First-principles data

At the DFT (PBEsol) level, Mg₂C₃ (Pnnm, no. 58) shows a calculated E_g^dir of 2.596 eV.
According to DD-RSH-CAM, C20H14N2O8 (P-1) (at 4 GPa) has a calculated E_g^dir of 3.762 eV.
At the mBJ level, CaTi2O4-type MgAl₂O₄ (+3.6% (001) biaxial strain) shows a calculated E_g^dir of 6.381 eV.
At the r²SCAN+D3(BJ) level, C₂₀F₁₄N₄ (P1̄, no. 2) (at 3 GPa) shows a calculated E_g^dir of 1.619 eV.
According to HSE06+D3, nitronium nitrate (N₂O₅) (P6₃/mmc, no. 194) (at 1 GPa) has a calculated E_g^dir of 3.184 eV.
At the HSEsol level, SiS2 (I4/mcm) (on the lattice of SiSe2) shows a calculated E_g^dir of 4.340 eV and a directional harmonic mean hole mass ⟨1/m_h*⟩⁻¹ of 2.182 m₀.
At the HSE06 hybrid DFT level, ordered Ag₂GeS₂Te₀.₅Se₀.₅ (Cm, no. 8) (-2% (001) biaxial strain) shows a calculated E_g^dir of 1.473 eV.
As measured, AlN (F-43m) has a smallest direct gap of 5.93 eV (film, spectroscopic ellipsometry). At the DD-RSH-CAM level, AlN (F4̄3m, no. 216) (under +3% shear between [110] and [001]) shows a calculated E_g^dir of 6.163 eV.
At the DFT (PBEsol) level, ordered LiBa₀.₅Sr₀.₂₅Ca₀.₂₅P (C2/m, no. 12) shows a calculated E_g^dir of 0.879 eV.
According to HSE06 hybrid DFT, InCuTiCl₆ (P312, no. 149) has a calculated E_g^dir of 1.553 eV.
At the HSE06 hybrid DFT level, ordered In₀.₄Al₀.₆As₀.₆Sb₀.₄ (Imm2, no. 44) shows a calculated E_g^dir of 1.045 eV.
According to HSE06+D3(BJ), Ti3S5Te (P31m) (on the lattice of Hf3S5Te) has a calculated E_g^dir of 1.086 eV.